Within r²SCAN+U, K2CrReO6 (Fm-3m) is found to have a saturation magnetisation μ_0M_s of 0.00 T. BaBe2Se3 (Cmcm) was studied in DFT-HSE06, where its theoretical bandgap energy equals 3.33 eV. BiCrS3 (Pnma) was studied in DFT-r2SCAN (remark: the magnetic order is undecided), where its largest local moment equals 2.77 Bohr magnetons, its saturation magnetisation μ_0M_s equals 0.33 T and its energy change from FM to the most stable non-FM ordering equals 0.0 meV per magnetic atom. alpha-sodium hexafluoroarsenate(V) was studied in r²SCANh, where its theoretical bandgap energy equals 8.04 eV. Within DFT-r2SCAN, lead disulfide (I4/mcm) is found to have a crystal density of 6.30 g cm⁻³, an energy above the convex hull of competing phases of 45 meV atom⁻¹ and a cohesive energy of 3.31 eV atom⁻¹. Within r²SCAN+rVV10, BiTeF (R3m) is found to have an enthalpy of formation of -1.22 eV atom⁻¹. Within DFT-r2SCAN, Re5MnB2 (Amm2) is found to have an enthalpy of formation of -0.22 eV atom⁻¹. Within DFT-HSE06, Li3ScTiS5 (Cm) is found to have a theoretical bandgap energy of 1.27 eV. Within r²SCAN+rVV10, SrLaTcN4 (Pnma) is found to have a net magnetic moment μ of 0.00 μB/atom. Dy2O2ICl (Cmcm) was studied in DFT-PBE, where its cell volume per atom equals 25.9 Å³ per atom. Within r²SCAN+rVV10, Ga(OH)F2 (C2) is found to have an enthalpy of formation of -2.26 eV atom⁻¹. FeTa2O6 (P42/mnm) was studied in r²SCAN+U, where its cell volume per atom equals 11.6 Å³ per atom. In the lab, it shows a volume of 11.52 Å³/atom (diffraction). Within DFT-PBE, Li2IrAl (F-43m) is found to have a net magnetic moment μ of 0.00 μB/atom. Ag3Sb (I4/mmm) was studied in DFT-r2SCAN, where its enthalpy of formation equals 0.06 eV atom⁻¹. When Ag3Sb (phase not stated) is measured, the formation enthalpy is -23 kJ/mol (298 K). Within DFT-r2SCAN, PdPt2Hg (R-3m) (spin-unpolarized) is found to have a crystal density of 17.72 g cm⁻³, a cohesive energy of 3.94 eV atom⁻¹ and a DOS(EF) of 1.031 per eV per atom. Within DFT-r2SCAN, Hf3W5Si2H10 (P4mm) is found to have a net magnetic moment μ of 0.00 μB/atom. Within r²SCAN+U, CoCrO3 (R3c) is found to have an enthalpy of formation of -1.75 eV atom⁻¹. Li2TlVO4 (I-42m) was studied in r²SCAN+rVV10, where its crystal density equals 5.34 g cm⁻³ and its cohesive energy equals 4.93 eV atom⁻¹. BiMgO2Br (P4mm) was studied in r²SCAN+rVV10, where its crystal density equals 6.06 g cm⁻³ and its energy above the convex hull of competing phases equals 78 meV atom⁻¹. Within r²SCAN+rVV10, Rb2CrBr4 (Cmce) is found to have an enthalpy of formation of -1.59 eV atom⁻¹. Within DFT-r2SCAN, Ba3Cu2Cd4Ge6 (I4/mmm) is found to have a crystal density of 6.78 g cm⁻³, a cohesive energy of 3.16 eV atom⁻¹ and a DOS(EF) of 0.231 per eV per atom. CoCrO(PO4) (C2/c) was studied in a study of an altermagnet's splitting in HSE06 (with r²SCAN's k-mesh correction) (remark: from a coarse k-mesh), where its average altermagnetic splitting ⟨ΔE⟩ from HSE06 equals 0.100 eV. Within DFT-HSE06, Mg4P2Te (I-4m2) is found to have a theoretical bandgap energy of 2.52 eV. K2AgTaS4 (Fddd) was studied in r²SCAN+rVV10, where its cell volume per atom equals 27.0 Å³ per atom. As measured, it has a volume of 27.69 Å³/atom (diffraction). PbMn2ThO6 (Pmc2_1) was studied in r²SCAN+rVV10, where its crystal density equals 8.92 g cm⁻³, its energy above the convex hull of competing phases equals 38 meV atom⁻¹, its cohesive energy equals 5.91 eV atom⁻¹ and its DOS(EF) equals 0.11 per eV per atom. MnTi3O6 (P1) (double counting: fixed, kelvin: 600) was studied in PBEsol+DMFT at 600 K with a fixed double counting, where its magnetic-ion character at the poorer band edge in DMFT, set to 0 if gapless or if a wide band determines the gap equals 0.0 %. B2SeS (P2/m) was studied in r²SCAN+rVV10, where its cell volume per atom equals 15.2 Å³ per atom. TmB3O6 (R3) was studied in DFT-PBE (remark: 4f moments left out), where its net magnetic moment μ equals 0.00 μB/atom. Ag2InTaS4 (I-42m) was studied in r²SCAN+rVV10, where its enthalpy of formation equals -0.55 eV atom⁻¹. Within r²SCAN+U, Sr2GaCrO5 (Ima2) is found to have a crystal density of 5.25 g cm⁻³ and an energy above the convex hull of competing phases of -5 meV atom⁻¹. Within DFT-r2SCAN, ScMgRuCu (F-43m) is found to have an enthalpy of formation of -0.23 eV atom⁻¹. SrNi2(PO4)2·2H2O (C2/m) was studied in r²SCAN+U, where its net magnetic moment μ equals 0.00 μB/atom.